Within r2SCAN+D4, V₂Pt₃ (Cmmm, orthorhombic) is found to have a V/N of 14.4 Å³/atom.
Within r²SCAN, LiMnRhO₄ (Imma, orthorhombic) is found to have a V/N of 10.2 Å³/atom.
Within r²SCAN, LaIrGa₂ (Cmcm, orthorhombic) is found to have a V/N of 20.4 Å³/atom.
Y₂TeSe₂ (C2/m, monoclinic) was studied in HSE, where its V/N equals 31.0 Å³/atom.
Within r2SCAN+rVV10, CaGeBr₄ (R-3m, rhombohedral) is found to have a V/N of 30.6 Å³/atom.
TlSbSe₂ (P-1, triclinic) was studied in r2SCAN+rVV10, where its V/N equals 29.0 Å³/atom. When TlSbSe2 (Cmmm) is measured, the volume is 28.21 Å³/atom (diffraction).
Within r2SCAN+rVV10, LuSbO₄ (P2/c, monoclinic) is found to have a V/N of 12.2 Å³/atom.
Within r2SCAN+U, Sr₂Fe₂O₅ (Pmmm, orthorhombic) is found to have a V/N of 12.9 Å³/atom. As measured, Sr2Fe2O5 (Ima2) has a volume of 13.57 Å³/atom (diffraction).
Within r2SCAN+rVV10, Co(IO₃)₃ (R3, rhombohedral) is found to have a V/N of 17.4 Å³/atom.
Within r2SCAN+rVV10, Ba2CaI6 (Fm-3m) is found to have a V/N of 41.1 Å³/atom.
Within r2SCAN+U, NaFeCr₂O₈ (C2/m, monoclinic) is found to have a V/N of 13.4 Å³/atom.
Within GGA-PBE, ErTiGe (P4/nmm, tetragonal) is found to have a V/N of 20.6 Å³/atom. When it is measured, the volume is 20.22 Å³/atom (diffraction).
Pb2ZrTiO6 (P4mm) was studied in HSE, where its V/N equals 13.8 Å³/atom.
AlSeCl (Pca21) was studied in r2SCAN+rVV10, where its V/N equals 25.8 Å³/atom.
Within r²SCAN, AlSbO₄ (Cmmm, orthorhombic) is found to have a V/N of 10.2 Å³/atom.
Li₅TaO₅ (I-4, tetragonal) was studied in r²SCAN, where its V/N equals 8.9 Å³/atom.
Within r²SCAN, NpRhIrGaSi (P4/nmm, tetragonal) is found to have a V/N of 17.4 Å³/atom.
Within r²SCAN, Mg₃SnP₂Te₂ (P-4m2, tetragonal) is found to have a V/N of 28.9 Å³/atom.
Within r2SCAN+rVV10, Sr₃UO₆ (P2₁/c, monoclinic) is found to have a V/N of 16.0 Å³/atom. When it is measured, the volume is 16.09 Å³/atom (diffraction).
Within r²SCAN, NbBe₅ (P6/mmm, hexagonal) (spin polarisation off) is found to have a V/N of 9.5 Å³/atom.
Cu₆Fe₂SnS₈ (P-4m2, tetragonal) was studied in r²SCAN, where its V/N equals 17.9 Å³/atom. In experiments on it, the volume is 18.22 Å³/atom (diffraction).
Within r2SCAN+U, Cs₄Mo₂O₇(O₂) (P1, triclinic) is found to have a V/N of 22.5 Å³/atom.
Within r2SCAN+U, MnO (Pmn2₁, orthorhombic) is found to have a V/N of 13.8 Å³/atom. Measurements on MnO (Fm-3m) find a volume of 10.99 Å³/atom (diffraction).
Within r2SCAN+U, Cr₄O₅(OH)₃ (Pm, monoclinic) is found to have a V/N of 8.2 Å³/atom.